First-principles data

## ordered ZnS₀.₇₅Te₀.₂₅ (P3m1)
Stillinger-Weber (force field) results
remark: without LO-TO splitting
ω_max(Γ): 449 1/cm

## MgSiO3 (R3c)
DFT-PBEsol results
remark: without LO-TO splitting
ω_max(Γ): 832 1/cm
measured: MgSiO3 (R-3): highest zone-centre phonon = 802 cm⁻¹ (powder, 293 K, Raman spectroscopy)

## InAlPSb (P3m1)
DFT-PBE results
remark: without LO-TO splitting
ω_max(Γ): 321 1/cm

## Sn₃GeS₄Se₄ (P3m1)
PBE+D3(BJ) results
remark: without LO-TO splitting
ω_max(Γ): 318 1/cm

## ordered In₀.₅Ga₀.₅S (R3m)
PBE+D3(BJ) results
remark: without LO-TO splitting
ω_max(Γ): 329 1/cm

## W2MoSi6 (C222)
SevenNet-0 (machine-learned potential) results
remark: without LO-TO splitting
ω_max(Γ): 326 1/cm

## CoPtNi (P4/nmm)
SevenNet-0 (machine-learned potential) results
remark: without LO-TO splitting
ω_max(Γ): 277 1/cm

## InGaAl₂Sb₄ (R3m)
PET-MAD-S 1.6 (machine-learned potential) results
remark: without LO-TO splitting
ω_max(Γ): 319 1/cm

## Ga₃Sn (Cm)
PET-OMat-S (machine-learned potential) results
remark: without LO-TO splitting
ω_max(Γ): 212 1/cm

## ordered NbAs₀.₅P₀.₅ (Imm2)
PET-OMat-S (machine-learned potential) results
remark: without LO-TO splitting
ω_max(Γ): 358 1/cm

## AgBiPI (R3m)
MACE-MPA-0 (machine-learned potential) results
remark: without LO-TO splitting
ω_max(Γ): 213 1/cm

## GaAlPSb (P3m1)
PET-OMat-S (machine-learned potential) results
remark: without LO-TO splitting
ω_max(Γ): 395 1/cm

## In4GaPAs4 (R3m)
SevenNet-l3i5 (machine-learned potential) results
remark: without LO-TO splitting
ω_max(Γ): 331 1/cm

## Mg2SnSiN4 (I-4)
DFT-PBEsol results
remark: without LO-TO splitting
ω_max(Γ): 768 1/cm

## Ba₂HF₃ (R3m)
PET-MAD-S 1.6 (machine-learned potential) results
remark: without LO-TO splitting
ω_max(Γ): 815 1/cm

## ScAlSb2 (R3m)
PET-OMAD-S (machine-learned potential) results
remark: without LO-TO splitting
ω_max(Γ): 298 1/cm

## Fe3CoNi3 (Imm2)
MACE-MPA-0 (machine-learned potential) results
remark: without LO-TO splitting
ω_max(Γ): 236 1/cm

## FeCo₃ (C2/c)
MACE-MPA-0 (machine-learned potential) results
remark: without LO-TO splitting
ω_max(Γ): 231 1/cm

## NiCu2Al (P3m1)
MACE-MPA-0 (machine-learned potential) results
remark: without LO-TO splitting
ω_max(Γ): 315 1/cm

## TiMoC (P3m1)
PET-OMat-S (machine-learned potential) results
remark: without LO-TO splitting
ω_max(Γ): 680 1/cm

## CdInAlO₄ (R3m)
DFT-PBE results
remark: without LO-TO splitting
ω_max(Γ): 649 1/cm

## Ge₄S₂SeTe (Cm)
PET-OMat-S (machine-learned potential) results
remark: doubtful: it relaxed to a cell whose proportions differ from the given one's by over 8%; without LO-TO splitting
ω_max(Γ): 248 1/cm

## LiAg₂ (P-3m1)
PET-OMAD-S (machine-learned potential) results
remark: without LO-TO splitting
ω_max(Γ): 373 1/cm

## AuCuSn₂ (P-3m1)
PET-MAD-S 1.6 (machine-learned potential) results
remark: without LO-TO splitting
ω_max(Γ): 204 1/cm

## MgSn₂Br₆ (P-31m)
MACE-MPA-0 (machine-learned potential) results
remark: without LO-TO splitting
ω_max(Γ): 157 1/cm

## RuNi₂Si₆ (Immm)
PET-OMat-S (machine-learned potential) results
remark: without LO-TO splitting
ω_max(Γ): 375 1/cm

## ordered NbAs₀.₇₅P₀.₂₅ (Cm)
PET-OMAD-S (machine-learned potential) results
remark: without LO-TO splitting
ω_max(Γ): 376 1/cm

## ScNbB2 (Pmn21)
PET-MAD-S 1.6 (machine-learned potential) results
remark: without LO-TO splitting
ω_max(Γ): 653 1/cm

## CoCu (R-3m)
DFT-PBEsol results
remark: without LO-TO splitting
ω_max(Γ): 287 1/cm

## InGaAlAs₃ (Cm)
DFT-PBE results
remark: without LO-TO splitting
ω_max(Γ): 337 1/cm

## Mg3Sn (P63/mmc)
MACE-MPA-0 (machine-learned potential) results
remark: without LO-TO splitting
ω_max(Γ): 215 1/cm

## BaSrNF (R3m)
DFT-PBE results
remark: doubtful; without LO-TO splitting
ω_max(Γ): 407 1/cm